| Compound | Symmetry | Functional | Remark | Calculated band gap [eV] | observed |
|---|---|---|---|---|---|
| Pd8OsSe15 | R3 | HSE06 | - | 0.00 | - |
| ordered Mg₀.₂Cd₀.₈Te | I-4, no. 82 | HSE06 | - | 1.93 | - |
| Bi₃InS₆ | P2₁/m, no. 11 | HSE06+D3 | - | 1.77 | - |
| Bi24SnGeO40 | P23 | HSEsol | - | 3.52 | - |
| La4Ti3O12 | R-3 | HSE06 | - | 4.58 | band gap = 3.95 eV (powder, diffuse reflectance onset) |
| Sr₂MgTeO₆ | C2/m, no. 12 | r2SCANh | - | 4.59 | - |
| La₁₆MnCu₁₅Sb₃₂ | I-42m, no. 121 | r2SCAN+rVV10 | - | 0.00 | - |
| Ag₂Zn₂TeO₆ | C2/m, no. 12 | HSE06 | - | 2.13 | - |
| HoPd₃S₄ | Pm-3n, no. 223 | r2SCAN | 4f levels left out | 0.00 | - |
| PdIn₇As₈S₃₂ | C2, no. 5 | HSE06 | - | 1.30 | - |
| ZrMoP | P-62m, no. 189 | r2SCAN | - | 0.00 | - |
| wurtzite-stannite Cu₂CdGeS₄ | Pmn2₁, no. 31 | HSE06 | - | 1.71 | band gap = 2.05 eV (orthorhombic) |
| TlDyTe₄ | P4/nbm, no. 125 | HSE06 | 4f levels left out | 0.51 | - |
| Gd₁₂Nb₃PO₂₈ | C2/m, no. 12 | HSE06 | - | 4.17 | - |
| Bi₄V₂O₁₁ | P2₁/c, no. 14 | HSE06 | - | 3.55 | - |
| CdGa₄Sb₄Se | Imm2, no. 44 | HSE06 | - | 0.73 | - |